First-principles data

[DFT-r2SCAN] AgRbCsSbCl6 (No. 216): harmonic mean of the directional hole effective masses = 0.395 m0, maximum phonon frequency at Γ (simulation cell) = 275.4 cm⁻¹
[PBEsol+D3(BJ)] 1T-SnS2, atomically thin sheet, 4 layers: EA = 5.19 eV; vs observed: SnS2 (P-3m1): electron affinity = 4.16 eV (single crystal, 300 K, slight surface contamination, possible band bending, XPS and IPES)
[DFT-PBE] SnTiHf2Pb4O12 (No. 44): energy of mixing ΔE_mix (reference states: Pb2HfTiO6 and Pb2HfSnO6, both in space group Amm2) = -1.705 meV/atom, harmonic mean of the directional hole effective masses = 0.628 m0
[PBE+D3(BJ)] nevskite (BiSe) (P-3m1), N substituting for Se (site 1 of 3), 1 in 18 (remark: doubtful: the moment doesn't fit the electron count, so bands are partly filled on this k-mesh): net spin magnetization integrated over the cell = 0.531 μ_B, highest spin magnetic moment among all atomic sites = 0.037 μ_B
[DFT-PBEsol] NiCoGeSi (No. 11): wavenumber of the lowest-lying optical phonon at the Brillouin zone centre (negative if imaginary) = 123.9 cm⁻¹
[AM05] elpasolite (AlNaK2F6): computed widest DOS gap near the Fermi level E_F = 7.338 eV, computed occupied-unoccupied gap = 7.338 eV
[MACE-MPA-0 (machine-learned potential)] ThAu2 (P6/mmm), neutral Au-on-Th antisite, 36-atom cell, Th-rich: defect formation enthalpy ΔH_f = 3.58 eV
[PBE+D3(BJ)] zinc-blende GaP(1 1 0) surface, 17.3 Å film: ionization energy = 5.30 eV; vs observed: ionisation energy = 6.01 eV ((110) face)
[DFT-HSE06] InAl3AsBi3(0 1 0) surface (No. 8), 4.4 Å film: computed bandgap energy = 1.80 eV
[DFT (LDA)] NiAs-type BiNi(10-10) surface, 10.7 Å film (remark: doubtful: the k-mesh, or the interpolation on it, may be too coarse): density of states N(E) averaged over approximately E_F ± 0.2 eV = 0.703 states/eV per atom
[DFT-PBEsol] Zr2HfN3 (No. 8), neutral N vacancy (VN) (site 6 of 6), 36-atom cell, from the pure elements: defect formation enthalpy ΔH_f = 3.56 eV
[DFT (LDA)] Al2CTe(11-20) surface (No. 160), 3.6 Å film (remark: doubtful: it includes the strain energy of another functional's geometry): γ_surf = 0.62 J m⁻²
[DFT (LDA)] wurtzite InSb(10-10) surface, 15.7 Å film: ionization energy = 4.67 eV; vs observed: InSb (F-43m): ionisation energy = 4.77 eV (photothreshold)
[DFT-PBEsol] TiAsTe (Immm), (100) surface, 7.1 Å film (remark: doubtful): density of states N(E) averaged over approximately E_F ± 0.2 eV = 0.510 states/eV per atom
[DFT-PBEsol] CaBa2F6 (No. 164) (remark: without LO-TO splitting): highest Γ-point phonon frequency = 376 cm⁻¹
[PET-OMat-S (machine-learned potential)] HfZrTi2N4 (Pmmm), neutral Zr vacancy, 32-atom cell, from the pure elements: defect formation enthalpy ΔH_f = 3.18 eV
[DFT-PBE] InAgAu3 (No. 156): V/N = 21.0 Å3/atom
[SevenNet-0 (machine-learned potential)] AlIn2P2As (No. 156): V/N = 25.4 Å3/atom
[PBE+D3] Ga4In2SeS5, neutral Ga vacancy (VGa) (site 3 of 4) in a sheet, 36-atom cell: workfunction = 5.58 eV
[DFT-PBEsol] Ga2Al2As3Sb (No. 25): ΔH_f = -0.28 eV/atom
[r²SCAN+rVV10] PdIrSi2(0 1 0) surface (No. 31), 10.8 Å film: workfunction = 5.05 eV
[DFT (LDA)] ordered CdSe0.5Te0.5(11-20) surface (No. 156), 6.6 Å film: computed smallest direct gap = 1.635 eV
[MACE-MPA-0 (machine-learned potential)] Li4Sn3GeN4O4 (P1): modulus of rigidity (Hill average) = 40.58 GPa, VRH Young's modulus = 101.0 GPa, maximum phonon frequency at Γ (simulation cell) = 694.7 cm⁻¹, energy of mixing ΔE_mix (reference states: LiSnNO and LiGeNO, both in space group Pca21) = 2.178 meV/atom, Poisson's ratio (Voigt–Reuss–Hill average) = 0.244, speed of sound (longitudinal, polycrystalline) = 5.102 km/s
[DFT-PBE] NaLiHfWO6 (R3): V/N = 11.8 Å3/atom
[DFT-PBEsol] PdSe2 (Pa-3), (010) surface, 9.5 Å film: γ_surf = 0.35 J m⁻²
[LAK] ordered Sn0.2Si0.8C (No. 156), neutral Li interstitial defect (Li(i)), 30-atom cell, from the pure elements (remark: doubtful: it includes the strain energy of another functional's geometry): defect formation enthalpy ΔH_f = 2.38 eV
[DFT (LDA)] Al2AgCuS2Se2 (No. 1): computed bandgap energy = 1.58 eV
[DFT-PBEsol] ordered Ta0.5Nb0.5C(0 1 0) surface (No. 12), 6.3 Å film: γ_surf = 3.53 J m⁻²
[MACE-MPA-0+D3(BJ) (machine-learned potential)] InGaS2 (P-3m1): V/N = 24.7 Å3/atom
[DFT-r2SCAN] NiTiGe2 (No. 31): ΔH_f = -0.31 eV/atom
[DFT (LDA)] HfSSe (No. 156), atomically thin sheet, 2 layers (remark: doubtful): EA = 5.51 eV
[PBEsol+D3] orthorhombic SiP (Cmc21) (remark: doubtful: it includes the strain energy of another functional's geometry): ΔH_f = -0.15 eV/atom; vs observed: formation enthalpy = -61.9 kJ/mol (298 K)